Calculated properties

compound  symmetry  case  method  remark  result  experiment
Cd2Be2S3Se  Amm2  at 7.5 GPa  GGA-PBEsol  -  ε(0) 9.0  -
TiAsH  F-43m  -  r²SCAN  -  ρ 4.382 g/cm³; average nearest-neighbor distance ⟨d$_{NN}$⟩ 2.479 Å; lattice constant a 5.725 Å; average of the 4 shortest interatomic distances from the As site 2.479 Å  -
tetragonal Bi$_{2}$OS$_{2}$  #129  under biaxial strain of +1% in the (001) plane  HSE06+D3  -  calculated smallest direct gap 1.259 eV; strain energy per atom 2.450 meV/atom; mean in-plane stress σ$_{∥}$ (positive = tensile) 1.918 GPa  unstrained Bi2OS2 (tetragonal layered, CeOBiS2 type, P4/nmm): band gap = 0.99 eV (powder, diffuse reflectance)
monoclinic AsAuKRb  #11  -  r²SCAN  doubtful  mean electronic dielectric constant ε$_{∞}$ 6.211; direction-averaged n(0) 2.492  -
rhombohedral cesium hexafluoroosmate(V)  #166  shear strain of +2.4% between the [1$\bar{1}$00] and [11$\bar{2}$0] directions  r²SCAN  -  net magnetization 0.38 μB per atom  -
cubic K$_{2}$O$_{6}$SnTa  #225  -  GGA-PBEsol  -  DOS near E$_{F}$ (about ±0.2 eV) 0.506 states/eV per atom; VRH shear modulus G 91.37 GPa; aggregate Young's modulus Y (VRH) 230.5 GPa; elastic stiffness coefficient c$_{11}$ 333.2 GPa; elastic stiffness coefficient c$_{12}$ 75.12 GPa; elastic stiffness coefficient c$_{44}$ 72.31 GPa  -
monoclinic CaMnO$_{8}$S$_{2}$  #12  -  B3LYP  -  Debye temperature from elastic wave velocities 455.4 K  -
rhombohedral AlNZr$_{6}$  #148  -  MACE-MPA-0 (machine-learned potential)  -  volume per atom 19.7 Å^3/atom  -